| Compound | Space group | System | Method | Average volume per atom [Å³/atom] | lab value |
|---|---|---|---|---|---|
| orthorhombic HgZn<sub>2</sub>S<sub>2</sub>Se | No. 44 | - | SCAN+rVV10 | 22.1 | - |
| orthorhombic MoPd<sub>2</sub> | No. 71 | - | DFT-LDA | 14.2 | - |
| hexagonal ScHfTi<sub>4</sub> | No. 174 | - | DFT (PBEsol) | 18.5 | - |
| monoclinic Ba<sub>2</sub>BiTaO<sub>6</sub> | - | - | DFT-LDA | 15.2 | - |
| orthorhombic SrLuAgSe<sub>3</sub> | No. 63 | - | PET-OMAD-S (machine-learned potential) | 24.1 | - |
| tetragonal La<sub>2</sub>SbO<sub>2</sub> | No. 139 | - | HSE06 hybrid DFT | 22.9 | - |
| rhombohedral CdZn<sub>3</sub>Se<sub>4</sub> | No. 160 | -1.2% biaxial strain in the (11-20) plane | PET-OMAD-S (machine-learned potential) | 23.4 | - |
| monoclinic IrAgTe<sub>4</sub> | No. 10 | at 1 GPa | DFT (PBEsol) | 25.0 | - |
| hexagonal lithium peroxide | - | +1% biaxial strain in the (11-20) plane | BEEF-vdW | 8.4 | unstrained LiO (P63/mmc): volume = 8.47 Å³/atom (diffraction) |
| monoclinic LuCuSnS<sub>3</sub> | No. 11 | - | DFT (PBEsol) | 20.0 | - |
| In4AlPAs4 | Imm2 | - | r2SCAN+D4 | 26.4 | - |
| monoclinic InGa<sub>3</sub>AlAs<sub>2</sub>Sb<sub>3</sub> | No. 8 | at 4.5 GPa | PET-MAD-S 1.6 (machine-learned potential) | 25.5 | - |
| cubic VInF<sub>3</sub> | No. 221 | -3% biaxial strain in the (111) plane | PBEsol+U | 14.2 | - |
| TiGa | Amm2 | - | r2SCAN meta-GGA | 15.6 | - |
| Cu2Ga2SeSTe2 | C2 | - | AM05 | 23.4 | - |
| CaAl4O7 | C2/c | - | MACE-MPA-0 (machine-learned potential) | 12.8 | volume = 12.40 Å³/atom (diffraction) |
| TaIr4Al5 | P4/mmm | - | HSEsol | 13.7 | - |
| rhombohedral Au<sub>4</sub>SiP | No. 166 | - | r2SCAN meta-GGA | 18.2 | - |
| orthorhombic NbVB<sub>4</sub> | No. 51 | 2 + 2 superlattice | DFT (PBEsol) | 8.4 | - |
| monoclinic TeSe<sub>2</sub> | No. 12 | +2% uniaxial strain along [001] | optPBE-vdW | 29.0 | - |
| tetragonal Ti<sub>4</sub>Fe | No. 87 | at 12 GPa | EAM (force field) | 14.8 | - |
| Rh4Sn3Pb5 | P-43m | - | HSE06 hybrid DFT | 22.7 | - |
| monoclinic CsRbThPbS<sub>4</sub> | No. 10 | - | r2SCAN+SOC | 31.3 | - |
| rhombohedral RbVCl<sub>6</sub> | No. 148 | - | AM05 | 29.8 | - |
| In3BiPt | Cm | - | SG4 | 26.0 | - |
| rhombohedral Sc<sub>4</sub>PdNi<sub>2</sub>Cu | No. 166 | - | vdW-DF-C09 | 16.0 | - |
| tetragonal Zn<sub>3</sub>AgCu<sub>2</sub> | No. 123 | - | r2SCAN meta-GGA | 13.5 | - |
| t-lanthanum vanadate | - | at 1.5 GPa | mBEEF | 15.0 | LaVO4 (P21/c) at ambient pressure: volume = 13.90 Å³/atom (293 K, diffraction) |
| rhombohedral Ga<sub>3</sub>Al<sub>2</sub>N<sub>4</sub>P | No. 160 | - | DFT (PBEsol) | 12.5 | - |
| tetragonal Ca<sub>2</sub>RuGaN | No. 123 | - | vdW-DF3-opt1 | 18.2 | - |
| trigonal ZrHfS<sub>3</sub>Te | No. 156 | - | rVV10 | 25.2 | - |
| trigonal lanthana | No. 164 | at 8 GPa | DFT (PBEsol) | 15.0 | La2O3 (Ia-3) at ambient pressure: volume = 18.62 Å³/atom (diffraction) |